DFT results

## NiYO3 (Pnma)
r2SCAN results
V/N: 10.5 A^3/atom

## MgAl3GeN5 (P-421m)
r2SCAN results
V/N: 10.9 A^3/atom

## V3Te2Se (Pmmn)
r2SCAN+rVV10 results
V/N: 24.1 A^3/atom

## Ti3Te7 (C2/m)
r2SCAN+rVV10 results
V/N: 27.9 A^3/atom

## CoCuBi2O6 (I4/m)
r2SCAN+U+rVV10 results
V/N: 11.3 A^3/atom

## GaIr2OsMn4 (Pmm2)
r2SCAN results
V/N: 13.8 A^3/atom

## ZnHfO3 (R3c)
r2SCAN results
V/N: 11.5 A^3/atom

## Ga4BaC5 (P2_1/m)
r2SCAN+rVV10 results
V/N: 16.0 A^3/atom

## Fe3Y (R-3m)
r2SCAN results
V/N: 15.8 A^3/atom

## Ti2CaTe5 (P2_1/m)
r2SCAN results
V/N: 29.4 A^3/atom

## Si2Sb2Te (P3m1)
r2SCAN+rVV10 results
V/N: 27.9 A^3/atom

## WTc4 (I4/m)
r2SCAN results
V/N: 14.7 A^3/atom

## AlYSr2O5 (P2_1/m)
r2SCAN results
V/N: 14.7 A^3/atom

## Zr9C (P6_322)
r2SCAN results
V/N: 21.9 A^3/atom

## BiY2O5 (P-1)
r2SCAN+rVV10 results
V/N: 14.4 A^3/atom

## LaH2 (Pnma)
r2SCAN results
V/N: 13.9 A^3/atom
experimental value: LaH2 (Fm-3m): volume 15.17 Å³/atom (diffraction)

## Mo6InO6 (P-31m)
r2SCAN results
V/N: 14.8 A^3/atom

## Ge3MoN3 (P4/nmm)
r2SCAN results
V/N: 16.2 A^3/atom

## Al2Na2K3RbH12 (P4/nmm)
r2SCAN results
V/N: 13.3 A^3/atom

## MnCaGeO5 (C2/c)
r2SCAN results
V/N: 11.4 A^3/atom

## BeSrRb2H6 (P1)
r2SCAN results
V/N: 16.3 A^3/atom

## PdNb2Sc (P4/mmm)
r2SCAN results
V/N: 18.1 A^3/atom

## K4MnGa3O12H4 (P-4)
r2SCAN results
V/N: 14.0 A^3/atom

## WNa4Se4S (P-1)
r2SCAN results
V/N: 28.7 A^3/atom